Simulation summary

Compound  Symmetry  Case  measured  Functional  Remark  Result
NbMo$_3$C$_2$N$_2$  #156  boron incorporated on the carbon sublattice (next to 6 Mo), 1 in 8  -  PBE  -  ΔE$_{sub}$ 0.24 eV
HfZr3Si4C8  Cm  -  -  PET-MAD-S 1.6 (machine-learned potential)  -  incompressibility 167 GPa
YGe$_2$InTe$_5$  #156  neutral vacancy on the germanium sublattice (site 1 of 2), 36-atom cell, from the pure elements  -  rev-vdW-DF2  doubtful  formation energy 0.70 eV
Janus SnSSe  #156  arsenic incorporated on the sulfur sublattice, 1 in 9  -  SevenNet-l3i5+D3(BJ) (machine-learned potential)  -  ΔE$_{sub}$ 1.28 eV
FeB-type TiB  -  (001)-oriented surface, 9.0 Å film  -  SevenNet-l3i5 (machine-learned potential)  -  surface energy σ 2.90 J/m²
ordered Sn$_{0.5}$Ge$_{0.5}$O$_2$  #65  -  -  B3LYP  -  calculated largest E$_g$ near the Fermi energy 3.159 eV; calculated HOMO-LUMO gap 3.159 eV
Al$_6$C$_3$N$_2$  #166  chlorine incorporated on the nitrogen sublattice, 1 in 6  -  r2SCAN  doubtful: the moment doesn't fit the electron count, so bands are partly filled on this k-mesh  net μ$_{spin}$ per cell 1.009 μ_B; maximum local spin moment 0.018 μ_B
ordered Ga$_{0.5}$Al$_{0.5}$P  #156  -  -  r2SCAN  -  a-axis length 3.865 Å; c lattice constant 18.93 Å
BaSrBi  #44  (010)-oriented surface, 10.6 Å film  -  PBEsol  -  calculated band gap 0.00 eV
Ga4AlAs5  Imm2  (100) surface, 6.0 Å film  -  PBEsol  -  surface energy σ 0.77 J/m²
ordered Mg$_{0.2}$Hg$_{0.8}$S  #160  -  -  PET-OMAD-S (machine-learned potential)  -  Voigt–Reuss–Hill shear modulus 14.63 GPa; Young's modulus (Voigt–Reuss–Hill average) 40.48 GPa; stiffness matrix element C11 83.53 GPa; stiffness matrix element C12 48.58 GPa; stiffness matrix element C13 42.46 GPa; stiffness matrix element C33 87.51 GPa
ReK₂ICl₅  I4mm, tetragonal  -  -  RPBE  doubtful  average electron effective mass 1.63 m_0
hcp Ti  -  (0001)-oriented surface, 4.6 Å film  -  PBEsol  -  density of electronic states g(E) within roughly 0.2 eV on either side of the Fermi level 2.072 states/eV per atom
WS2  P63/mmc  sheet, 3 layers  -  rev-vdW-DF2  -  m$_h$* (harmonic average over directions) 0.683 m_0
PdNi  #166  cobalt incorporated on the nickel sublattice, 1 in 16  -  PBEsol  -  ΔE$_{sub}$ 0.00 eV
zinc-blende InP  #216  (110)-oriented surface, 10.5 Å film  ionisation energy 5.77 eV (single crystal, (110) face, 1x1 surface)  PBE  -  IP 5.18 eV
Ir2P  Fm-3m  (111) surface, 6.5 Å film  -  PBE  -  density of electronic states g(E) within roughly 0.2 eV on either side of the Fermi level 0.525 states/eV per atom
orthorhombic OsB$_2$  -  (100)-oriented surface, 8.7 Å film  -  PBEsol  -  WF 5.13 eV
VNbS$_4$  #65  (100)-oriented surface, 4.1 Å film  -  PBEsol  -  density of electronic states g(E) within roughly 0.2 eV on either side of the Fermi level 0.876 states/eV per atom
RbZnH$_3$  #221  -  -  PBEsol  -  a-axis length 3.894 Å; crystallographic density D$_x$ 4.329 g/cm^3; mean NN distance 2.108 Å; mean bond length at the Zn site for 6-fold coordination 1.947 Å
ordered In$_{0.4}$Al$_{0.6}$P$_{0.4}$As$_{0.6}$  #8  -  -  MACE-MPA-0 (machine-learned potential)  -  speed of sound (shear waves, polycrystal) 2.803 km/s; elastic-constant Debye temperature T$_D$ 321.8 K
HfZrTiN$_3$  #44  (010)-oriented surface, 9.0 Å film  -  revPBE  -  calculated band gap 0.00 eV
α-SnSe  -  ultrathin sheet, 2 layers  SnSe (orthorhombic (GeS-type, Pnma)): ionisation energy 4.92 eV ((100) face, XPS secondary cut-off)  rev-vdW-DF2  -  IP 4.55 eV
3R-MoS$_2$  -  -  volume 17.73 Å³/atom (diffraction)  r2SCAN+D3(BJ)  -  volume per atom 17.8 A^3/atom